- Al₃Tl₃P₃Sb₂As in P31m: DFT (PBEsol) density 5.667 g/cm³, mean distance to the nearest neighbour 2.488 Å, lattice constant a 7.343 Å, lattice constant c 6.937 Å, mean distance from As to its 4 nearest neighbours 2.528 Å, mean distance from Sb to its 4 nearest neighbours 2.709 Å
- CsBC₇ in Amm2, neutral Cs monovacancy, supercell size: 36 atoms, reference: pure elements: DFT (PBE) (remark: doubtful: it includes the strain energy of another functional's geometry) formation energy 1.58 eV
- Pb2CO3Br2 in P4/mbm, Cl substituting for Br (13-fold site), 1 in 8: DFT (PBEsol) substitution energy -0.18 eV
- CuPt-type GaAs₀.₅Sb₀.₅, neutral antisite As on the Ga sublattice (next to 1 As and 3 Sb), supercell size: 28 atoms, reference: pure elements: DFT (PBE) formation energy 1.49 eV
- tetragonal BaNi2As2 in I4/mmm, (101) surface, 11.6 Å film: DFT (PBEsol) mean distance to the nearest neighbour 2.484 Å, distance between the film's outermost nuclei 10.59 Å, shortest distance between two atoms 2.250 Å
- ferruccite (NaBF4) in Cmcm, (001) surface, 3.4 Å film: CHGNet 0.3.0+D3(BJ) (machine-learned potential) surface energy 0.25 J/m2
- AsI₃ in P-31m, ultrathin sheet, 1-layer: PBE+D3(BJ) electron affinity 3.91 eV
- gallium bismuth oxide Ga₃BiO₇ in R3m: GFN1-xTB (tight binding) volume 13.1 Å³/atom
- Nb₂CrCN₂(010) surface in Imm2, 4.3 Å thick film: DFT (LDA) (remark: doubtful: it includes the strain energy of another functional's geometry) surface energy 1.79 J/m2
- ordered CaSe₀.₅Te₀.₅ in R-3m: hybrid DFT (HSE06) calculated smallest direct gap 3.369 eV
- rutile NiF2 in P42/mnm: vdW-DF-cx calculated widest gap near the Fermi level 1.049 eV, calculated gap between filled and empty levels 1.049 eV [measured: band gap 9.0 eV]
- sodium indium telluride NaInTe₂ in I4/mcm: DFT (PBEsol) formation energy -0.56 eV/atom
- thallium indium sulfide TlInS₂ in I222: vdW-DF (remark: doubtful: the cell and its end members may not have kept one structure) energy of mixing from TlS and InS in the I4/mcm structure 1.006 meV/atom
- bismuth antimonide BiSb in P2/m: DFT (PBEsol) calculated band gap 0.00 eV
- GaBN2 in R3m, (11-20) surface, 8.6 Å film: DFT (PBEsol) ionization potential 5.34 eV
- Zr4CN3 in R-3m, O substituting for N (site 2 of 2), 8.33% O: DFT (PBE) (remark: doubtful: the k-mesh, or the interpolation on it, may be too coarse) density of states within about 0.4 eV of the Fermi level 0.282 states/eV per atom
- barium aluminum arsenide Ba₂AlAs in Amm2: DFT (PBE) transverse speed of sound in a polycrystal 1.933 km/s, elastic Debye temperature 196.8 K
- cadmium mercury zinc sulfide CdHgZn₂S₄ in P3m1: DFT (PBEsol) lowest optical phonon at the zone centre (negative if imaginary) 29.33 cm⁻¹
- magnesium cadmium zinc oxide MgCd₃Zn₄O₈ in R-3m: DFT (PBEsol) calculated band gap 0.20 eV
- Al₄P₂AsSb in P-42m, neutral Al monovacancy, supercell size: 32 atoms, reference: pure elements: LAK (remark: doubtful: it includes the strain energy of another functional's geometry) formation energy 3.97 eV
- wurtzite ZnS(10-10) surface, 10.0 Å thick film: WC ionization potential 6.09 eV [measured: ZnS (phase not stated): ionisation energy 7.5 eV]
- barium lanthanum niobium oxide Ba₂LaNbO₆ in C2/m, La-site Sr, on 1 of 4 sublattice sites: DFT (PBEsol) substitution energy 3.52 eV
- ordered Hf₀.₅Zr₀.₅C(10-10) surface in R-3m, 5.7 Å thick film: DFT (PBEsol) surface energy 4.04 J/m2
- delafossite CoPtO₂(11-20) surface, 8.4 Å thick film: DFT (PBEsol) mean distance to the nearest neighbour 1.890 Å, distance between the film's outermost nuclei 7.001 Å, shortest distance between two atoms 1.836 Å
- monoclinic HfO₂(010) surface, 7.8 Å thick film: PW91 (remark: doubtful: it includes the strain energy of another functional's geometry) surface energy 2.44 J/m2
- InGaTe2, Ge substituting for Ga in a sheet, 11.1% Ge: DFT (LDA) (remark: doubtful) net spin moment of the cell 0.183 μB, largest spin moment on one atom 0.019 μB
- cadmium zinc mercury telluride Cd₂ZnHgTe₄ in Cm: DFT (PBEsol) bulk modulus 43 GPa
- dhcp Al(0001) surface in P6₃/mmc, 11.7 Å thick film: DFT (PBE) mean distance to the nearest neighbour 2.854 Å, distance between the film's outermost nuclei 9.491 Å, shortest distance between two atoms 2.854 Å
- Sr2N in R-3m, (11-20) surface, 3.8 Å film: DFT (PBEsol) (remark: doubtful) density of states within about 0.2 eV of the Fermi level 0.373 states/eV per atom
- barium gallium arsenide BaGa₂As₂ in P2₁/c, (010) slab, 20.2 Å thick film: PBE0@PBE electron affinity 3.08 eV
- InScAl2O6 in P21/c, (010) surface, 5.1 Å film: PBE0 ionization potential 7.58 eV
- vanadium boride VB in Fm-3m: PET-OMat-S (machine-learned potential) volume 9.8 Å³/atom [measured: VB (Cmcm): volume 9.43 Å³/atom (diffraction)]